Calculated properties

| Crystal | Space group | System | Theory | Result | expt. |
|---|---|---|---|---|---|
| tetragonal Al₇Os₅Sc | No. 107 | - | DFT (r2SCAN) | majority-minus-minority spin polarisation of the current 0.00 %; minimum plasma energy ħω_p over all directions 2.11 eV; intraband plasma frequency maximised over crystal directions 3.52 eV; ρ × λ 19.6 10⁻¹⁶ Ω m²; ρλ figure of merit along the optimum axis 15.4 10⁻¹⁶ Ω m²; ρ_0λ along the worst transport axis 43.6 10⁻¹⁶ Ω m² | - |
| tetragonal Zn₂Pd₄Rh₄CsAs₄ | No. 123 | - | r²SCAN+rVV10 | surface energy of the most stable facet and termination 0.48 J m-2; WF of the most easily formed facet in its most stable termination 1.05 eV | - |
| tetragonal SnMgNaKSe₄ | No. 89 | - | r²SCAN+rVV10 | cell volume per atom 25.9 A^3/atom | - |
| spinel cadmium aluminum oxide | - | - | DFT (r2SCAN) | formation energy from the elements -2.69 eV/atom | formation enthalpy -1917 kJ/mol (298 K, Kubaschewski's thermochemical tables) |
| orthorhombic ordered In₀.₅Ga₀.₅S | No. 31 | - | a fit to the RPA's screening (on r²SCAN's bands) | range-separation parameter μ 1.24 Å⁻¹ | - |
| tetragonal Sn₅Rh₂NaK | No. 140 | face: (0 0 1) | r²SCAN, with faces that a learned potential relaxed and DFT didn't | energy of formation of a 5 nm nanocrystal based on surface slabs optimised with an ML potential instead of DFT -0.187 eV/atom | - |
| Ti8Ge16O47Se | P1 | - | hybrid DFT (HSE06) | calculated energy gap 3.89 eV | - |
| tetragonal Be₂BaN₂(001) surface | No. 140 | - | DFT (r2SCAN) | γ_surf 0.84 J m-2 | - |